First-principles data

| crystal | symmetry | case | functional | remark | result | experimental value |
|---|---|---|---|---|---|---|
| Ba2SrCa | Pmmm | - | DFT-LDA | without LO-TO splitting | top optical phonon 131 cm⁻¹ | - |
| BaRhAs2 | R-3m | - | HSE06 hybrid DFT | - | volume 22.3 Å³ per atom | - |
| AlB2-type ScB2 | P6/mmm | - | r2SCAN+rVV10 | - | volume 10.1 Å³ per atom | volume = 10.08 Å³/atom (diffraction) |
| Sc₂NO | R3̄m | - | r2SCAN meta-GGA | - | energy of formation -2.79 eV per atom | - |
| Sc₃TiN₄ | Cmmm | - | GGA-PBEsol | - | energy of formation -2.05 eV per atom | - |
| Mg₂Zn₃O₅ | I4̄m2 | under biaxial strain of -2% in the (001) plane | rigid-ion Morse (force field) | - | energy relative to the unstrained cell 2.405 meV/atom; mean in-plane stress, positive in tension -1.709 GPa | - |
| Ag2P2O7 | C2/m | +1.12% shear strain between [001] and [010] | r2SCAN meta-GGA | - | lowest optical phonon at the zone centre (negative if imaginary) 58.03 cm⁻¹ | - |
| LaNiCu2 | R3m | - | PET-OMat-S (machine-learned potential) | - | bulk modulus 79 GPa | - |
| Rb3Li2I5 | Immm | - | PET-OMat-S (machine-learned potential) | - | energy of formation -1.47 eV per atom | - |
| NiAl₃ | Cmcm | - | GGA-PBEsol | - | electron-phonon coupling constant λ 0.279; electrons' mean free path at 300 K 15.43 nm | - |
| LaAgOS | P4/nmm | - | r2SCAN meta-GGA | - | energy of formation -2.26 eV per atom | - |
| Ba₂SrIn | P4mm | - | r2SCAN meta-GGA | - | resistivity from phonons at 300 K (in the basal plane) 92.91 μΩ cm; resistivity from phonons at 300 K (along c) 127.8 μΩ cm; electron-phonon coupling constant λ 0.631; electrons' mean free path at 300 K 3.236 nm | - |
| MgGa₂SnN₄ | I4̄2m | - | r2SCANh | - | computed band gap 2.31 eV | - |
| GaAgTe₄ | P2/m | under 1 GPa pressure | r2SCAN meta-GGA | without LO-TO splitting | top optical phonon 176 cm⁻¹ | - |
| LaZr₂Ga₂ | Fmmm | - | OFR2 | - | density of states within about 0.4 eV of the Fermi level 1.108 states/eV per atom | - |
| NaCaP | P4/nmm | - | DFT-LDA | doubtful: it includes the strain energy of another functional's geometry | energy of formation -0.84 eV per atom | - |
| CrRh₅ | Cmmm | - | GGA-PBEsol | - | energy of formation -0.09 eV per atom | - |
| fluorite-type SnO₂ | - | - | HSE06 hybrid DFT | - | computed band gap 1.82 eV | SnO2 (rutile, P42/mnm): band gap = 3.7 eV |
| H₄NF | P4̄3m | - | HSE06 hybrid DFT | - | volume 5.9 Å³ per atom | H4NF (P63mc): volume = 10.17 Å³/atom (diffraction) |
| Ti₂N | P6₃/mmc | - | DFT-LDA | - | volume 11.9 Å³ per atom | Ti2N (I41/amd): volume = 12.58 Å³/atom (diffraction) |
| Ti₃Ru | Fm3̄m | - | SCAN | - | volume 15.5 Å³ per atom | - |
| Cs2SrZn2Se3S | Cm | - | GGA-PBEsol | - | bulk modulus 24 GPa | - |
| AuSnAs | P3m1 | - | r2SCAN meta-GGA | - | lowest optical phonon at the zone centre (negative if imaginary) 92.45 cm⁻¹ | - |
| GaAuBi₂ | R3m | - | HSE06 hybrid DFT | - | lowest optical phonon at the zone centre (negative if imaginary) 26.04 cm⁻¹ | - |
| BaAg₂VS₄ | I222 | - | r2SCAN meta-GGA | - | volume 23.6 Å³ per atom | - |
| CdHg₆Te₇ | R3m | at the lattice parameters of MgHg₆Te₇ | PET-OMAD-S (machine-learned potential) | without LO-TO splitting | top optical phonon 150 cm⁻¹ | - |
| Ba₂In₃Sn | Cm | - | AM05 | - | computed band gap 0.00 eV | - |
| ZnSnP2 | P-4m2 | +1.6% biaxial strain in the (001) plane | SCAN | - | energy relative to the unstrained cell 3.729 meV/atom; mean in-plane stress, positive in tension 1.911 GPa | - |
| In₆P₃AsSb₂ | P3m1 | uniaxially strained by -1% along [11̄00] | r2SCAN meta-GGA | - | mean transverse strain 0.298 % | - |
| BaSn2Te3 | P-3m1 | - | GLLB-SC | - | mean electron mass 0.21 electron masses | - |
| NaCa₂AsO | P4/mmm | - | r2SCAN meta-GGA | - | lattice constant a 4.678 Å; lattice constant c 4.441 Å; density 3.316 g/cm³; mean distance to the nearest neighbour 2.469 Å | - |
| Rb₂Li₂ThO₄ | C2/m | under biaxial strain of +1.5% in the (010) plane | r2SCAN+D3(BJ)-ATM | - | lowest optical phonon at the zone centre (negative if imaginary) 43.01 cm⁻¹; mean electronic relative permittivity 3.199; long-wavelength refractive index (mean over directions) 1.788 | - |